Crystal; Space group; System; expt.; Method; Remark; Result
CaAuGa6; P4/mmm; Cu substituting for Au, 1 in 4; -; r²SCAN+SOC; doubtful: it includes the strain energy of another functional's geometry; substitution energy 0.4 eV
Tc2P3; C2/m; (100) surface, 20.4 Å film; -; r2SCAN; -; density of states N(E) averaged over approximately EF ± 0.2 eV 0.351 states/eV per atom
SrLa4; I4/mmm; Y substituting for Sr, 1 in 5; -; PET-OMat-S (machine-learned potential); -; substitution energy 0.1 eV
FeSi-type PdAl; -; Pt(Pd), 1-in-16 replacement; -; HISS; -; density of states N(E) averaged over approximately EF ± 0.4 eV 0.219 states/eV per atom
Rh2Ga2Ge; P-3m1; Pb(Ga), 1-in-12 replacement; -; PBEsol; -; substitution energy 1.0 eV
MgCuP; P63/mmc; -; -; PET-MAD-S 1.6 (machine-learned potential); -; "single-crystal elastic constant C44 9.24 GPa; VRH Poisson's ratio 0.374"
InGa5Sb6; P2; Sn substituting for Sb (next to 3 Ga and 1 In), 1 in 12; -; PBEsol; doubtful; substitution energy 0.5 eV
(1 0 0)-oriented Sr3Ga4 surface; Immm; film thickness 10.7 Å; -; HSE06; doubtful: it includes the strain energy of another functional's geometry; E_surf 0.8 J/m^2
MoIr2; Cmcm; -; -; r2SCAN; -; "lattice parameter a 2.760 Å; b-axis lattice constant 14.38 Å; lattice parameter c 4.387 Å; ρ_calc 18.33 g cm⁻³; average nearest-neighbor distance 2.707 Å; smallest interatomic separation 2.700 Å"
Sr2CrNbO6; C2/m; -; -; r²SCAN+rVV10; not the ground state; maximum local spin moment 2.482 μB
InGa3Al3Sb7; P1; neutral Al-on-Sb antisite (site 1 of 7), 28-atom cell; -; r2SCAN; -; "average outward displacement of the defect's nearest neighbors -0.071 Å; largest displacement magnitude among host-lattice atoms 0.165 Å"
MoSi2-type Au2Al; I4/mmm; Pd(Al), 1-in-9 replacement; -; AM05; doubtful: it includes the strain energy of another functional's geometry; substitution energy 0.8 eV
SiTe; Cmc21; sheet, 1 layer; -; rev-vdW-DF2; -; formation enthalpy 0.1 eV atom⁻¹
In2GaAlO6; R-3; -; -; DD-RSH-CAM; -; calculated band gap Eg 4.7 eV
La2Co2Si; R-3m; Va(Si)×, 35-atom simulation cell, with respect to the elemental phases; -; r²SCAN+SOC; doubtful: it includes the strain energy of another functional's geometry; formation enthalpy 3.8 eV
TaIrCu3Ni; R3m; -; -; LDA; doubtful: it includes the strain energy of another functional's geometry; energy relative to the composition-weighted average of TaIrCu4 and TaIrNi4 in their F-43m forms 16.58 meV atom⁻¹
RbMgCrF6; P312; -; -; PBEsol; -; magnetic moment 0.3 Bohr magnetons per atom
GeAs2Te4; R-3m; -; -; HISS; -; me* 0.06 m_0
Co2NiPtB4; Cm; -; -; PET-OMat-S (machine-learned potential); -; atomic volume 9 Å³/atom
Ba2LaTaO6; R-3; Hf(Ba), dopant: Hf, 25%; -; HSE06; -; "average nearest-neighbor distance at the 3-coordinate dopant site 2.194 Å; relative change in mean atomic volume -4.954 %"
(0 0 1)-oriented Pd6Au3In2Sb surface; Immm; film thickness 12.9 Å; -; PBEsol; -; work function Φ 4.9 eV
Y4Os2Ni2SiGe7; Cm; -; -; r2SCAN; -; "average distance from Ge to its 3 nearest neighbors 2.436 Å; average distance from Si to its 3 nearest neighbors 2.369 Å"
RuAl2; Fddd; -; band gap 0.3 eV (polycrystal, 95% dense, Arrhenius fit of resistivity above 500 K); HSE06; -; "calculated largest gap near EF 0.603 eV; calculated E_gap (HOMO-LUMO) 0.603 eV"
PtZn3; I4/mmm; -; -; HISS; -; density of states N(E) averaged over approximately EF ± 0.4 eV 0.172 states/eV per atom
copper(II) stannate (CuSnO3); R-3; -; -; r2SCAN; -; atomic volume 11 Å³/atom
CsAuSe2S; C2/c; (001) surface, 14.1 Å film; -; optB88-vdW; doubtful: it includes the strain energy of another functional's geometry; E_surf 0.2 J/m^2
(0 1 0)-oriented Fe9Ge surface; C2/m; film thickness 6.0 Å; -; PBEsol; -; "density of states N(E) averaged over approximately EF ± 0.2 eV 0.951 states/eV per atom; spin polarization near the Fermi level -30.37 %; maximum local spin moment 2.554 μB"
(0 0 1)-oriented AlSiP3 surface; Pnma; film thickness 9.1 Å; -; HSE06; -; "average nearest-neighbor distance 2.236 Å; z_max − z_min of the slab's atomic positions 7.676 Å; smallest interatomic separation 2.111 Å"
La5In3O; Fmmm; -; -; PBEsol; -; density of states N(E) averaged over approximately EF ± 0.4 eV 1.040 states/eV per atom
beryllium diphosphide (BeP2); P41212; (0 0 1)-oriented surface, film thickness 17.0 Å; -; PBEsol; -; E_vac − E_VBM 5.4 eV
Zn8S5SeTe2; P3m1; neutral Zn vacancy (site 3 of 8), 48-atom cell; -; LDA; doubtful; total spin magnetic moment of the cell 0.000 μB
VMo2; C2/m; -; -; HSE06; doubtful: it includes the strain energy of another functional's geometry; formation enthalpy -0.1 eV atom⁻¹